Calculated properties

| Compound | Symmetry | Case | Theory | Remark | Result | measured |
|---|---|---|---|---|---|---|
| Pt$_{5}$IrGe$_{2}$Si | Pm | - | MACE-MPA-0 (machine-learned potential) | - | bulk modulus B 172 GPa | - |
| La$_{3}$Ti$_{2}$AlO$_{9}$ | P$\bar{3}$m1 | - | DFT (PBEsol) | - | density of states N(E) averaged over approximately E$_{F}$ ± 0.4 eV 0.324 states/eV per atom; near-E$_{F}$ spin polarization 13.16 %; maximum local spin moment 0.385 μ_B | - |
| Sc$_{2}$InAl$_{3}$Cd$_{3}$O$_{12}$ | Cm | - | LAK | doubtful | orientationally averaged effective hole mass (harmonic average) 3.848 m_e | - |
| CdPb$_{5}$O$_{6}$ | - | ultrathin sheet, +1% uniaxial strain in its plane, at right angles to a shortest lattice vector, other dimensions held | DFT (PBEsol) | - | strain energy E$_{s}$ 0.178 meV/atom; uniaxial stress (tension positive) 0.285 N/m | - |
| K2S3 | Pnma | - | DFT (LDA) | without LO-TO splitting | highest-frequency Γ mode without LO–TO splitting 428 cm^-1 | - |
| CaV$_{2}$O$_{5}$ | Pmmn | - | DFT (r2SCAN) | - | magnetic moment 0.00 μB per atom | - |
| SnSiO$_{4}$ | C2 | +1% uniaxial strain along [100] | HSE06@PBE | - | calculated direct gap E$_{g}$,dir 4.669 eV | - |
| SrAuSi$_{3}$ | I4mm | +0.75% biaxial strain in the (001) plane | DFT (PBEsol) | - | mean atomic volume 19.1 Å³ per atom | - |
| InAlP2 | P-4m2 | +0.5% uniaxial strain along [001] | DFT (PBEsol) | - | mean atomic volume 22.8 Å³ per atom | - |
| HfTi$_{2}$W$_{3}$N$_{6}$ | P3m1 | - | DFT (PBEsol) | - | density of states N(E) averaged over approximately E$_{F}$ ± 0.4 eV 0.372 states/eV per atom | - |
| PbAl$_{2}$ZrO$_{6}$ | R32 | at 4.5 GPa | PET-OMat-S (machine-learned potential) | - | mean atomic volume 10.5 Å³ per atom | - |
| PbTiO$_{3}$ | P4/mbm | - | MACE-MPA-0 (machine-learned potential) | - | mean atomic volume 12.6 Å³ per atom | PbTiO3 (P4mm): volume 12.62 Å³/atom (298 K, diffraction) |
| hexagonal WN | P$\bar{6}$m2 | - | DFT (PBE) | - | E$_{form}$ -0.27 eV atom⁻¹ | formation enthalpy -24.5 kJ/mol (δ, WC-type, 298 K) |
| SbVBr$_{8}$ | P2 | - | PBE+D3(BJ) | - | shortest V nearest-neighbour distance 2.321 Å; maximum first-shell bond length around vanadium 2.611 Å | - |
| TiVC$_{2}$ | R$\bar{3}$m | -1% biaxial strain in the (11-20) plane | DFT (r2SCAN) | - | density of states N(E) averaged over approximately E$_{F}$ ± 0.2 eV 0.397 states/eV per atom; ⟨v$_{F}$⟩ 4.326 10⁵ m/s; strain energy E$_{s}$ 4.046 meV/atom; mean in-plane stress (negative in compression) -6.757 GPa | - |
| K$_{3}$Ta$_{2}$NbO$_{9}$ | P4/mmm | +1% biaxial strain in the (110) plane | DFT (PBEsol) | - | strain energy E$_{s}$ 2.944 meV/atom; mean in-plane stress (negative in compression) 3.823 GPa | - |
| CuFeV$_{2}$O$_{7}$ | C2 | - | DFT (PBE) | - | density of states N(E) averaged over approximately E$_{F}$ ± 0.4 eV 0.453 states/eV per atom; near-E$_{F}$ spin polarization -54.64 %; maximum local spin moment 3.569 μ_B | - |
| AlBAs$_{2}$ | C2/m | - | DFT (r2SCAN) | doubtful: it includes the strain energy of another functional's geometry | E$_{form}$ -0.07 eV atom⁻¹ | - |
| BaTiO$_{3}$ | Amm2 | +3% uniaxial strain along [010] | DFT (PBE) | without LO-TO splitting | highest-frequency Γ mode without LO–TO splitting 574 cm^-1 | unstrained BaTiO3 (Amm2): highest zone-centre phonon 532 cm⁻¹ (Raman scattering) |
| NiCoSeTe | - | sheet | DFT (PBE) | - | magnetic moment 0.50 μB per atom | - |
| Hf2Zr3MoN6 | Cm | -2.25% biaxial strain in the (100) plane | DFT (PBE) | - | lattice constant a 12.46 Å; b-axis length 3.051 Å; lattice constant c 7.547 Å; ρ$_{calc}$ 9.923 g/cm³; average nearest-neighbour interatomic distance 2.205 Å; shortest Hf nearest-neighbour distance 2.197 Å | - |
| CdSnAs2 | R-3m | - | revPBE | - | longitudinal wave velocity of the polycrystalline aggregate 3.791 km/s; polycrystalline transverse sound velocity 1.952 km/s; θ$_{D}$ from elastic constants 224.3 K | CdSnAs2 (I-42d): transverse speed of sound 2.06 km/s; CdSnAs2 (chalcopyrite, I-42d): Debye temperature 228 K (ceramic, calorimetric, heat capacity) |
| MnPd$_{2}$Al | Fm$\bar{3}$m | on the lattice of MnCu2Al | DFT (PBEsol) | - | lowest Γ-point phonon frequency excluding acoustic modes (imaginary reported as negative) 171.1 cm^-1 | - |
| rock-salt LaP | Fm-3m | -2.4% biaxial strain in the (001) plane | RPBE | - | mean atomic volume 27.4 Å³ per atom | unstrained LaP (Fm-3m): volume 27.18 Å³/atom (diffraction) |